Simulation summary

compound; symmetry; case; method; remark; result; measured
tetragonal Cs2PbCl2At2; I4/mmm, tetragonal; under 3 GPa pressure; PET-MAD-S 1.6 (machine-learned potential); -; mean atomic volume 39.5 Å3/atom; -
tetragonal Ag3Zn; I4/mmm, tetragonal; -; HSE06; -; "average DOS within approximately ±0.2 eV of the Fermi level 0.237 states/eV per atom; average band velocity magnitude at EF 15.55 10⁵ m/s"; -
In3Ga5P2As6; R3m; +3.6% shear strain between [1-100] and [0001]; r2SCAN; without LO-TO splitting; highest phonon wavenumber at q = 0 (without LO–TO splitting) 363 cm⁻¹; -
beta-germanium nitride; P6_3/m, hexagonal; -1% (10-10) biaxial strain; M05-2X; -; calculated energy band gap 7.22 eV; -
orthorhombic Cu2SiSe3; Imm2, orthorhombic; under 1 GPa pressure; HSEsol; doubtful; calculated smallest direct gap 0.691 eV; -
hexagonal Ca4Nb2Se9; P6_3/m, hexagonal; -; r2SCAN; doubtful; mh* (harmonic average over directions) 0.720 m0; -
rhombohedral SnSb2Te4; R-3m, rhombohedral; -1.5% strain applied along the [1-100] axis; HSE06; -; calculated smallest direct gap 0.530 eV; -
Ba2CdH6; Fm-3m; -; PET-OMAD-S+D3(BJ) (machine-learned potential); -; mean atomic volume 13.7 Å3/atom; -
hexagonal Zr3IrCoNiAl3; P-6, hexagonal; -; PET-OMat-S (machine-learned potential); -; "G_VRH 62.48 GPa; Young's modulus E in the Hill approximation 163.5 GPa; elastic constant C11 217.6 GPa; elastic constant C12 86.83 GPa; elastic constant C13 124.1 GPa; elastic constant C33 173.9 GPa"; -
Y2CuZnBi2O2; P-4m2; -; HSE06; without LO-TO splitting; highest phonon wavenumber at q = 0 (without LO–TO splitting) 493 cm⁻¹; -
trigonal Hf2ZrSeTe5; P3m1, trigonal; -; optB88-vdW; -; average DOS within approximately ±0.2 eV of the Fermi level 0.213 states/eV per atom; -
rhombohedral YNiSi2; R-3m, rhombohedral; -; r2SCAN; -; "average DOS within approximately ±0.2 eV of the Fermi level 0.296 states/eV per atom; average band velocity magnitude at EF 6.506 10⁵ m/s; intraband plasma frequency ωp (isotropic average) 4.653 eV; Drude plasma frequency for light polarized in the basal plane 4.813 eV; unscreened plasma frequency along c 4.316 eV; direction-averaged ρλ 15.72 10⁻¹⁶ Ω m²"; -
trigonal ZnHg2SeTe2; P3m1, trigonal; -; r2SCAN; doubtful: two programs disagree under PBEsol; κ_lat ⊥ c at 300 K 1.135 W/m·K; -
TiO2-II; Pbcn; -1.5% biaxial strain in the (001) plane; PBEsol; -; mean atomic volume 10.0 Å3/atom; unstrained TiO2 (P42/mnm): volume = 10.40 Å³/atom (diffraction)
tetragonal Sc2CoAg; P4/mmm, tetragonal; under 1.5 GPa pressure; r2SCAN; -; volumetric change -1.576 %; -
orthorhombic CsAuZnSe2; Cmme, orthorhombic; -; r2SCAN; -; mean atomic volume 29.3 Å3/atom; -
orthorhombic Nb5Ag; Cmmm, orthorhombic; +3% strain applied along the [100] axis; r2SCAN; -; softest optical mode frequency at q = 0 (negative if unstable) 91.13 cm⁻¹; -
monoclinic Tl2HSBr; P2_1/m, monoclinic; +2% strain along the [100] axis, no transverse cell relaxation; r2SCAN; -; "mean nearest-neighbour (NN) spacing 2.404 angstrom; minimum first-shell distance around Tl 3.096 angstrom; distance from Tl to its farthest first-shell neighbor 3.737 angstrom"; -
trigonal AlSiP; P3m1, trigonal; -1.5% strain applied along the [0001] axis; WC; -; "strain energy 2.274 meV per atom; applied uniaxial stress (σ > 0 for tension) -2.339 GPa"; -
trigonal ZrSnSeTe3; P3m1, trigonal; -; r2SCAN+rVV10; -; mean atomic volume 30.1 Å3/atom; -
orthorhombic CuAlGaO4; Imma, orthorhombic; -; MACE-MPA-0 (machine-learned potential); -; bulk modulus B 161 GPa; -
ε-dititanium nitride; P4_2/mnm, tetragonal; -; PBEsol; without LO-TO splitting; highest phonon wavenumber at q = 0 (without LO–TO splitting) 658 cm⁻¹; -
hexagonal K2Zn2AsSb; P-6m2, hexagonal; -; PBEsol; -; "G_VRH 19.81 GPa; Young's modulus E in the Hill approximation 48.77 GPa; elastic constant C11 89.94 GPa; elastic constant C12 34.37 GPa; elastic constant C13 8.19 GPa; elastic constant C33 33.60 GPa"; -
monoclinic Al3InS6; Cm, monoclinic; +3% (001) biaxial strain; PBEsol; -; "strain energy 9.460 meV per atom; mean in-plane stress σ∥ (positive = tensile) 1.928 GPa"; -
orthorhombic Rb3AuBr2; Immm, orthorhombic; -; PBEsol; -; "softest optical mode frequency at q = 0 (negative if unstable) 34.81 cm⁻¹; mean clamped-ion dielectric constant 2.958; zero-frequency electronic refractive index (directional average) 1.720"; -
Y6AlSn; P4/mmm; -; PBEsol; -; bulk resistivity at room temperature 60.3 μΩ-cm; -
rhombohedral GaAl3AsSb3; R3m, rhombohedral; -; PET-OMat-S+D3(BJ) (machine-learned potential); -; heat of formation -0.13 eV/atom; -
GaSb3STe5; R3m; at 4 GPa; r2SCAN+rVV10; -; softest optical mode frequency at q = 0 (negative if unstable) 25.57 cm⁻¹; -
rhombohedral In2TeSe; R3m, rhombohedral; -; HSEsol; -; calculated smallest direct gap 0.672 eV; -
cubic AgSn2; Fm-3m, cubic; +0.8% (111) biaxial strain; r2SCAN; -; softest optical mode frequency at q = 0 (negative if unstable) 82.38 cm⁻¹; -
V3As; Pm-3n; on the lattice of V3P; HISS; without LO-TO splitting; highest phonon wavenumber at q = 0 (without LO–TO splitting) 354 cm⁻¹; -
rhombohedral MoZn2; R-3m, rhombohedral; -; r2SCAN; -; "(ρλ)_ab 8.898 10⁻¹⁶ Ω m²; ρλ along the c-axis 16.58 10⁻¹⁶ Ω m²"; -